Computed values

formula & space group & system & experiment & theory & remark & result \\
\hline
ScAlO$_3$ & R32, no. 155 & uniaxial strain ε = +2.4% along [0001] & - & optB88-vdW & - & conduction-band effective mass 1.77 m₀ \\
CoMg & P$\bar{6}$m2, no. 187 & - & - & SCAN & - & DOS within ~0.2 eV of E$_F$ 0.843 states/eV per atom; mean magnitude of the group velocity on the Fermi surface 3.487 10⁵ m/s; spin polarization near E$_F$ -63.47 %; highest spin moment of any atom 1.812 μ_B \\
MgO & Fm$\bar{3}$m, no. 225 & - & formation enthalpy -143.9 kcal/mol, or -3.12 eV/atom (rock salt) & rVV10 & - & enthalpy of formation -2.9 eV/atom \\
MnNiP & P$\bar{6}$2m, no. 189 & +2.4% equibiaxial strain in (10$\bar{1}$0), other strain components zero & - & PET-OMat-S (machine-learned potential) & - & E$_{strained}$ − E$_{unstrained}$ 11.78 meV/atom; average in-plane stress (tensile positive) 6.378 GPa \\
alpha-Cr$_2$O$_3$ & - & +2% equibiaxial strain in (10$\bar{1}$0), other strain components zero & - & PBEsol & doubtful & conduction-band effective mass 1.88 m₀ \\
Si2GeO6 & C2 & +1% uniaxial strain along [010] & - & PBE & - & unit-cell parameter a 8.770 Å; b 5.044 Å; c-axis lattice parameter 5.554 Å; density ρ 3.039 g/cm³; mean nearest-neighbor separation 1.642 Å; shortest Ge–X distance (X in the first shell) 1.744 Å \\
TlCl & Fm$\bar{3}$m, no. 225 & - & TlCl (Pm-3m): volume 29.68 Å³/atom (diffraction) & PBE+SOC & - & volume 35 Å³ per atom \\
NaLuTi$_2$O$_6$ & Amm2, no. 38 & P = 7.5 GPa & - & PBE & - & unit-cell parameter a 7.636 Å; b 5.361 Å; c-axis lattice parameter 5.480 Å; density ρ 5.770 g/cm³; mean nearest-neighbor separation 1.962 Å; shortest Na–X distance (X in the first shell) 2.495 Å \\
LaGaAs$_2$ & P3m1, no. 156 & P = 4 GPa & - & PBE & - & volume 29 Å³ per atom \\
ordered Ba$_{0.5}$Ca$_{0.5}$F$_2$ & R$\bar{3}$m, no. 166 & at the lattice parameters of SrCaF$_4$ & - & PBE & - & mean nearest-neighbor separation 2.374 Å; average nearest-neighbor distance at the 8-coordinate Ba site 2.571 Å \\
VTaC$_2$ & P4/mmm, no. 123 & - & - & PW91 & - & lowest Γ-point phonon frequency excluding acoustic modes (imaginary reported as negative) 201.6 1/cm \\
Y4P2Se3 & P-6m2 & - & - & MACE-MPA-0 (machine-learned potential) & without LO-TO splitting & ω$_{max}$(Γ) 231 1/cm \\